| formula | symmetry | system | experiment | method | remark | result |
|---|---|---|---|---|---|---|
| Zn3V2O8 | Cmce | - | band gap 2.96 eV (powder, UV-vis absorption edge with integrating sphere) | HSE06 | - | computed band gap 4.33 eV |
| Ca3SnSe4 | P4/mmm | - | - | HSE06 | - | complexity factor of the holes in HSE06 13.9; hole mass in HSE06, in the lightest direction 0.07 mₑ; least vertical distance from the holes' band to the next, near its edge, in HSE06 2.49 eV; assured complexity factor of the holes in HSE06 13.9; assured density-of-states mass of the holes in HSE06 0.60 mₑ |
| NaNb3O8 | Ibam | - | - | r2SCAN | - | magnetic moment 0.00 μB per atom |
| Ca2NiWO6 | P21/c | - | - | r2SCAN+U | - | free energy of adsorbed OH 0.52 eV; overpotential of oxygen evolution 1.25 V; free energy of the step from OH to O 2.48 eV; distance from 1.6 eV of the free energy of the step from OH to O 0.88 eV |
| ScTaN2 | P63/mmc | - | - | HSE06 | - | computed least direct gap 0.33 eV; computed band gap with spin-orbit coupling 0.16 eV |
| BaBiO2(NO3) | Cm | - | - | r2SCAN | - | formation energy -1.49 eV per atom |
| Sn4As3 | R-3m | - | - | r2SCAN | - | formation energy -0.05 eV per atom |
| tau-Co20Al3B6 | - | (111) face | - | RPBE | - | adsorption energy of H by RPBE -0.40 eV; adsorption energy of CH3 by RPBE 0.65 eV; adsorption energy of H less that of CH3 by RPBE -1.05 eV |
| CaMg30TiO32 | P4/mmm | - | - | r2SCAN+U | the magnetic order is undecided | largest atomic moment 1.33 μB; magnetisation 0.04 T; lead of parallel spins over the best other order 0.0 meV per magnetic atom |
| Ba24Sr11MgO36 | Pm | - | - | r2SCAN0 | - | magnetic moment 0.00 μB per atom |
| Ag5SiO4 | Pnnm | - | - | HSE06 | - | computed least direct gap 1.89 eV; computed band gap with spin-orbit coupling 1.63 eV; density 7.25 g/cm³; energy above competing phases 25 meV/atom |
| Sc2Ti2O7 | C2/m | neutral missing Sc atom (VSc), Sc-rich growth conditions | - | r2SCAN | - | formation energy 13.56 eV |
| ZnHf23N12 | Pmm2 | - | - | r2SCAN | - | density 13.06 g/cm³; energy above competing phases 116 meV/atom; cohesive energy 6.96 eV/atom; states at Fermi level 0.36 per eV per atom |
| Zr7GaC8 | Fm-3m | non-spin-polarized | - | r2SCAN | - | formation energy -0.63 eV per atom |
| ZnSnSb2 | I-42d | face: (0 0 1) | - | r2SCAN+rVV10, with faces that a learned potential relaxed and DFT didn't | - | formation energy of a 5 nm particle, from slabs that a learned potential relaxed and DFT didn't 0.084 eV per atom |
| AuW7Se16 | Cm | - | - | r2SCAN+rVV10 | the magnetic order is undecided | largest atomic moment 0.24 μB; magnetisation 0.01 T; size of the spin polarisation at Fermi level 9 %; lead of parallel spins over the best other order 0.0 meV per magnetic atom |
| WNi | P21/m | - | - | r2SCAN | - | formation energy 0.06 eV per atom |
| CuInSeS | I212121 | (110) face | - | r2SCAN+rVV10 | - | surface energy 0.60 J/m² |
| Na3Mg2SbS6 | C2/m | - | - | r2SCAN+rVV10 | - | volume 19.8 Å³ per atom |
| Sr23Hf4RuO32 | Cmmm | (110) surface | - | r2SCAN | - | surface energy 0.66 J/m² |
| CaSb4Te7 | P-3m1 | - | - | r2SCAN+rVV10 | - | formation energy -0.41 eV per atom |
| KAu3Sn3 | Pmmn | (001) face | - | the study of adsorption in HSE06 (starting from r2SCAN's structures) | - | adsorption energy of H by HSE06 -0.05 eV |
| Nb3W | Fm-3m | (210) face | - | r2SCAN | - | surface energy 2.75 J/m² |
| SrLaAgS3 | C2/m | (20-1) face | - | r2SCAN | - | surface energy 0.62 J/m² |
| NaLiZnO2 | C2/m | - | - | r2SCAN | - | magnetic moment 0.00 μB per atom |
| La3Au4In7 | C2/m | - | - | r2SCAN | - | magnetic moment 0.00 μB per atom |
| ZrPd3 | Pm-3m | - | - | r2SCAN | - | magnetic moment 0.00 μB per atom |
| Zr2Al3C4 | P63/mmc | - | - | r2SCAN | - | magnetic moment 0.00 μB per atom |
| orthorhombic Cu2ZnGeS4 | - | - | - | r2SCAN | - | volume 18.5 Å³ per atom |
| tetragonal BiOCl | - | - | - | r2SCAN+rVV10 | - | exfoliation energy 25.6 meV/Å² |
| Ag2InGaTe2Se2 | C2 | interstitial Ga | - | r2SCAN+rVV10, against HSE06's band edges | - | defect's deepest level, from the nearer band edge 0.09 eV |
| BeAl2SiN4 | I-42m | (110) face | - | band alignment in G0W0 (on r2SCAN's bands) | from the mean of two faces 1.2 eV apart | ionisation energy by G0W0 7.99 eV; electron affinity by G0W0 at the most stable face 2.48 eV |